GaSr₃P₃ (space group Cmce) by r2SCAN+rVV10 -> density 3.82 g/cm³, energy above competing phases -47 meV/atom, cohesive energy 3.98 eV/atom
zinc phosphinate (Zn(H₂PO₂)₂) (space group Pmma) by r2SCAN+rVV10 -> net magnetic moment 0.00 μB per atom
cerium-doped {Lu₆Y₆}[Al₄Mg₂Sc₂](Al₆Ga₄Si₂)O₄₈ garnet by DFT-PBEsol -> lattice constant of the host 12.060 Å
GaAs, doped with 10^20.7 cm⁻³ Zn and 10^17.3 cm⁻³ S, grown at 1000 °C with anion share 0.68 by our DFT code (r2SCAN) -> log10 of the compensating charge per cm³ 17.61, log10 of the solubility per cm³ 20.82
CsSb4O6Cl (space group P6/mmm) by r2SCAN+rVV10 -> volume 22.6 Å³ per atom
AgTe₂I (space group P2₁/c) by r2SCAN+rVV10 -> net magnetic moment 0.00 μB per atom
PbCuHo (space group P6₃mc) by DFT-r2SCAN -> formation energy -0.51 eV per atom
Pt₂Ba₂H (space group Immm) by DFT-r2SCAN -> formation energy -0.68 eV per atom
W2CoB2 (space group Immm), (211) surface by PET-MAD, on a structure that it relaxed and DFT didn't -> adsorption energy of H by a learned potential, which relaxed the structure -0.86 eV, adsorption energy of S by a learned potential, which relaxed the structure -2.79 eV, adsorption energy of H less that of S by a learned potential, which relaxed the structure 1.93 eV
scandium oxide chloride (ScOCl) (space group R3̄m) by G0W0@r2SCAN -> computed band gap by G0W0 6.17 eV
GaMgF₃ (space group Pm3̄m) by DFT-r2SCAN -> net magnetic moment 0.00 μB per atom
PbCdLi₂(110) surface (space group F4̄3m) by DFT-r2SCAN -> surface energy 0.46 J/m²
InTl₂KCl₄ (space group Imm2) by an optimally tuned hybrid (PBE-based) -> tuned share of exact exchange at short range 46.4 %, spread of the Wannier function that it's tuned on 2.47 Å²
BiPbKF₆ (space group Cmcm), element: F, temperature: 800, vacancies: 0 by PET-MAD, by classical dynamics -> log10 of F's tracer diffusion coefficient (or its upper limit) at 800 K in the perfect crystal, in dynamics under a universal potential -4.89 cm²/s, log10 of F's ionic conductivity (or its upper limit) at 800 K in the perfect crystal, in dynamics under a universal potential 0.16 S/cm, activation energy of F's diffusion in the perfect crystal, in dynamics under a universal potential 0.24 eV
BeCsBN₂ (space group Fmmm) by r2SCAN+rVV10 -> volume 14.7 Å³ per atom
CdPd₂Ca₂ (space group Immm) by DFT-r2SCAN -> density 5.95 g/cm³, energy above competing phases -22 meV/atom, cohesive energy 3.36 eV/atom, states at Fermi level 0.40 per eV per atom
Y₂BrF₅ (space group P2₁/c), V_Br by the study of a defect (r2SCAN+rVV10, against HSE06's band edges) -> defect's formation energy in mid-gap, under the growth that favours it 0.34 eV
Li₃SiBO₅ (space group Pna2₁) by DFT-r2SCAN -> volume 8.5 Å³ per atom
Ni₇B₂ (space group C2/c) by DFT-r2SCAN -> density 8.54 g/cm³, energy above competing phases 36 meV/atom, cohesive energy 5.15 eV/atom, states at Fermi level 0.76 per eV per atom
CuGaSe₂:Li ([Li] = 10^19 cm⁻³, growth temperature 700 °C, anion share 1, Cu share 1) by VASP (PBEsol with hybrid band edges) -> acceptor level 0.0408 eV, log10 of the compensating charge per cm³ 20.06, supersaturation -0.545 eV
SiO2: α-quartz with 1 Al and 1 H added, and 2 O and 1 Si removed, in charge state +2, structure 96ef3a by DFT-r2SCAN -> energy from the start -1.99 eV
RhKAsF (space group P4/mmm) by r2SCAN+rVV10 -> density 4.72 g/cm³, cohesive energy 3.74 eV/atom, states at Fermi level 0.497 per eV per atom
Ba2P2Se6 (space group P21/c) by r2SCAN+rVV10 -> net magnetic moment 0.00 μB per atom
BeCdSiSe₄ (space group I4̄) by r2SCAN+rVV10 -> volume 23.2 Å³ per atom
Li2PbF6 (space group R-3) by r2SCAN+rVV10 -> density-of-states mass of the electrons 1.00 mₑ, electron mass in the lightest direction 1.02 mₑ, electron mass in the heaviest direction 1.06 mₑ, electrons' distance to the next band at their edge 5.00 eV, density-of-states mass of the holes 12.55 mₑ, hole mass in the lightest direction 2.37 mₑ
MgRh6Ge4 (space group P-6m2) by DFT-r2SCAN -> volume 15.1 Å³ per atom
Si: the Si(001) surface with 1 Ge and 3 H added, structure cc22c5 by our DFT code (PBEsol) -> energy from the start 0.29 eV
B1 argentous fluoride by DFT-r2SCAN -> volume 14.9 Å³ per atom [expt.: volume = 14.89 Å³/atom (diffraction)]
BaCdSiS4 (space group Ama2) by DFT-r2SCAN -> density 3.66 g/cm³, energy above competing phases -10 meV/atom, cohesive energy 4.16 eV/atom
silver bismuth tungstate (AgBiW₂O₈) (space group I4̄), Nb_W by DFT-r2SCAN -> room-temperature width of the acceptor's emission band 0.55 eV, defect's Huang-Rhys factor 14.5
Hf5AlSn3 (space group P63/mcm) by DFT-r2SCAN -> density 11.34 g/cm³, cohesive energy 5.48 eV/atom, states at Fermi level 0.545 per eV per atom
0.65 µm of Al3InP4, doped to 1e15 cm⁻³ by golden-rule ionisation rates on PBE orbitals with energies matched to HSE06 -> electrons' ionisation threshold 3.80 eV